Calculations on Al2BN3 (P21) (no spin) with r2SCAN yield a formation energy of -1.48 eV/atom.

With PBEsol, we obtain for Fe₃HfNbRu (#160) a mass density of 10.92 g/cm3, an E_hull (compound itself excluded from the hull) of 104 meV atom⁻¹ and a Fermi-level density of states of 1.01 per eV per atom.

Calculations on Bi₂CsNa₂Y (#164) with r2SCAN yield a computed minimum direct band gap of 0.90 eV.

With r2SCAN, we obtain for LaSb₁₂Ti₄ (#204) a mass density of 6.35 g/cm3, an E_hull (compound itself excluded from the hull) of 202 meV atom⁻¹, an atomization energy per atom of 3.41 eV/atom and a Fermi-level density of states of 0.72 per eV per atom.

Calculations on perovskite CrO₃Sc with r2SCAN yield a compression modulus of 219 GPa.

Measurements on Al2O8P2 (berlinite, P3121) find a shear modulus of 33 GPa (298 K, isotropic average, constant electric field). Calculations on Al₂O₈P₂ (#15) with r2SCAN yield a shear modulus G of 41 GPa and a Young's modulus of 107 GPa.

Calculations on Al₆Ge (#63) with r2SCAN yield a formation energy of 0.18 eV/atom.

Calculations on Cd₂Fe₂S₁₀Zn₅ (#28) with r2SCAN+rVV10 yield a formation energy of -0.76 eV/atom.

With PBEsol, we obtain for Co₅Zr (#216) a shear modulus G of 83 GPa and a Young's modulus of 220 GPa.

With r2SCAN+U, we obtain for Co₃Cu₂O₅ (#7) a compression modulus of 172 GPa.

With r2SCAN+rVV10, we obtain for Ac₃AgAs₄Mg (#160) a formation energy of -1.34 eV/atom.

With r2SCAN, we obtain for NaO₄SrV (#63) a mass density of 3.50 g/cm3, an E_hull (compound itself excluded from the hull) of 28 meV atom⁻¹ and an atomization energy per atom of 5.51 eV/atom.

Calculations on FeInO3 (R3m) with r2SCAN+U yield a mass density of 6.14 g/cm3 and an E_hull (compound itself excluded from the hull) of 24 meV atom⁻¹.

Calculations on Si₂TiW₃ (#99) with r2SCAN yield a mass density of 12.34 g/cm3, an E_hull (compound itself excluded from the hull) of 160 meV atom⁻¹, an atomization energy per atom of 6.53 eV/atom and a Fermi-level density of states of 0.46 per eV per atom.

Calculations on TiNiP (Pnma) with r2SCAN yield a phonon-limited resistivity at room temperature along the most conductive direction (r2SCAN) of 61.58 micro-ohm cm, a resistivity anisotropy ρ_max/ρ_min (r2SCAN) of 1.95, a phonon-limited resistivity at 77 K from the Ziman formula (r2SCAN) of 9.08 micro-ohm cm, a phonon-limited temperature coefficient of resistivity α (r2SCAN, 300 K) of 0.391 % per K, a Drude relaxation time at room temperature (r2SCAN) of 11.9 fs and a plasma energy ħω_p (r2SCAN) of 2.20 eV.

Calculations on La7Ti4OsO21 (P-3c1) with r2SCAN+U yield a total magnetic moment per atom of 0.00 μB per atom.

Calculations on BiIrO₃ (#9) with r2SCAN+rVV10 yield a computed energy gap of 0.00 eV.

With r2SCAN, we obtain for CoGaGe₂ (#63) a formation energy of 0.06 eV/atom.

With r2SCAN, we obtain for the (001) surface of Cr₅Si₃ (#140) a WF of 4.19 eV.

With r2SCAN+rVV10, we obtain for BiO₂SbSe (#107) a shear modulus G of 38 GPa and a Young's modulus of 96 GPa.

With r2SCAN, we obtain for CaNdNi₆ (#160) (remark: 4f moments left out; the magnetic order is undecided) a largest atomic magnetic moment of 0.39 Bohr magnetons, a saturation magnetization of 0.15 T, an unsigned degree of spin polarisation at E_F of 37 % and an E(lowest non-FM order) − E(FM) of 1 meV per magnetic atom.

Calculations on H₂Nb₈SbSn₅V₁₀ (#47) with PBEsol yield a mass density of 8.19 g/cm3, an E_hull (compound itself excluded from the hull) of 89 meV atom⁻¹ and a Fermi-level density of states of 0.89 per eV per atom.

Calculations on CrCu₄Se₅ (#156) with r2SCAN+rVV10 yield an atomic volume of 19.5 Å^3/atom.

Calculations on SrLaPt (Pmmn) with r2SCAN+rVV10 yield a compression modulus of 26 GPa.

Calculations on CoMnN₂Sr (#7) with r2SCAN yield a formation energy of -0.42 eV/atom.

Measurements on Ni2B (I4/mcm) find a bulk modulus of 236.8 GPa (powder, high-pressure X-ray diffraction). With r2SCAN, we obtain for Ni2B (Fddd) a compression modulus of 278 GPa.

With r2SCAN, we obtain for MgZnBe4N4 (P2/m) a mass density of 3.96 g/cm3, an E_hull (compound itself excluded from the hull) of 41 meV atom⁻¹ and an atomization energy per atom of 4.73 eV/atom.

With r2SCAN, we obtain for PtSn₃Ta₂ (#51) a mass density of 10.02 g/cm3, an E_hull (compound itself excluded from the hull) of 117 meV atom⁻¹, an atomization energy per atom of 5.40 eV/atom and a Fermi-level density of states of 0.44 per eV per atom.

Calculations on GeSc₆ (#57) with r2SCAN yield an atomic volume of 23.9 Å^3/atom.

With r2SCAN+rVV10, we obtain for S₅Sb₂Zn₂ (#194) a formation energy of -0.47 eV/atom.

In experiments on AsCu3 (hexagonal), the density is 8 g/cm³. With r2SCAN+rVV10, we obtain for AsCu₃ (#164) (nonmagnetic calculation) a mass density of 8.11 g/cm3, an atomization energy per atom of 3.81 eV/atom and a Fermi-level density of states of 0.257 per eV per atom.

With r2SCAN, we obtain for As₃Ta₄ (#220) a mass density of 13.19 g/cm3, an E_hull (compound itself excluded from the hull) of 204 meV atom⁻¹, an atomization energy per atom of 6.15 eV/atom and a Fermi-level density of states of 0.55 per eV per atom.